DFT results

Crystal  Symmetry  Case  Theory  Remark  Result  lab value
NiIrSi2  Pmn2_1, #31  -  r²SCAN  -  electronic DOS in a window of about ±0.4 eV centered on the Fermi energy 0.183 states/eV per atom  -
Y4P2S3  P-43m, #215  -  GGA-PBE  -  ω_max(Γ) of the simulation cell 362.6 cm⁻¹; isotropic Poisson ratio (VRH) 0.403; aggregate compressional wave velocity VP 4.351 km s⁻¹; polycrystalline shear wave velocity 1.752 km s⁻¹; θD^el 191.2 K  -
Pt3In2  P6_3/mmc, #194  (0001) slab, film thickness 13.7 Å  GGA-PBEsol  -  average nearest-neighbor distance 2.715 Å; slab thickness d between the centres of the outermost atoms 11.60 Å; minimum nearest-neighbour distance 2.683 Å  -
ordered In0.5Ga0.5P  Cm, #8  Se_P center (site 2 of 6), 1 of 18 replaced  PBEsol+D3  -  calculated largest gap near EF 0.241 eV; calculated energy gap between occupied and unoccupied states 0.000 eV  undoped In0.5Ga0.5P (alloy, F-43m): band gap = 1.9 eV (298 K, direct, random alloy (disordered Ga/In))
NaNbO2  P6_3/mmc, #194  (11-20) slab, film thickness 4.5 Å  revPBE  doubtful: it includes the strain energy of another functional's geometry  E_surf 1.63 J/m^2  -
TiS3 (titanium trisulfide)  -  atomically thin sheet  r²SCAN  -  conduction band minimum below the vacuum level 5.04 eV  -
LiCuS2  Pnnm, #58  (100) slab, film thickness 8.8 Å  GGA-PBE  -  ionization potential 5.93 eV  -
WNi  P4/mmm, #123  (110) slab, film thickness 5.6 Å  GGA-PBEsol  -  E_surf 3.24 J/m^2  -
CdI2-type iron(II) bromide  -  atomically thin sheet, 2L  rev-vdW-DF2  -  electronic DOS in a window of about ±0.2 eV centered on the Fermi energy 0.940 states/eV per atom; spin polarisation in the vicinity of the Fermi level -100 %; largest local spin magnetic moment μ_spin 3.452 Bohr magnetons  -
ordered Ga0.2Al0.8As  Imm2, #44  (100) slab, film thickness 4.0 Å  HSE06@PBE  -  ionization potential 5.98 eV  -
ordered Ge0.5SiSn0.5C  Cm, #8  (010) slab, film thickness 6.9 Å  r²SCAN  -  calculated E_gap 0.37 eV  -
ordered Sb2S0.5Se1.5Te  P1, #1  V_Se⁰ center (site 3 of 3), 30-atom cell, chemical potentials of the pure elements  rev-vdW-DF2  -  energy of formation 1.65 eV  -
AgBiOTe  P4/nmm, #129  (100) slab, film thickness 8.1 Å  DFT-LDA  -  conduction band minimum below the vacuum level 4.03 eV  -
ZrSnS3Se  P3m1  neutral S vacancy (site 3 of 3), 24-atom cell  PBE+D3(BJ)  -  calculated largest gap near EF 0.451 eV; calculated energy gap between occupied and unoccupied states 0.451 eV  -
Mg3Al2N4  C2/c, #15  Al_Mg⁰ center (6-fold site), 36-atom cell, chemical potentials of the pure elements  vdW-DF-C09  doubtful: it includes the strain energy of another functional's geometry  energy of formation 2.15 eV  -
NaI  Fm-3m  -  PW91  -  calculated E_gap 3.75 eV  band gap = 5.9 eV (at an uncertain temperature)
KO4Br  I4_1/a, #88  -  HSE06@PBE  -  calculated E_gap 5.10 eV  -
Pb5CdTe6  C2/m, #12  -  r²SCAN  -  volume 33.8 Å³ per atom  -
CuRh2N2Cl2  R3m, #160  Cu_Rh⁰ center (site 2 of 2), 28-atom host supercell  GGA-PBEsol  -  electronic DOS in a window of about ±0.4 eV centered on the Fermi energy 0.502 states/eV per atom  -
TiSnSe4  P-3m1  neutral Ti vacancy, 24-atom cell, from the pure elements  PET-OMat-S (machine-learned potential)  doubtful: it includes the strain energy of another functional's geometry  energy of formation 4.74 eV  -
InAlNSb  R3m, #160  -  PET-MAD-S 1.6 (machine-learned potential)  -  volume 21.6 Å³ per atom  -
Li2AgSn2  I4_1/amd, #141  -  GGA-PBEsol  -  volume 20.5 Å³ per atom  -
Ge2Sb2S5  P-3m1, #164  -  rev-vdW-DF2  -  calculated smallest direct gap 0.428 eV  -
In5GaAs2PSb3  Pm, #6  -  PET-MAD-S 1.6 (machine-learned potential)  -  incompressibility 51 GPa  -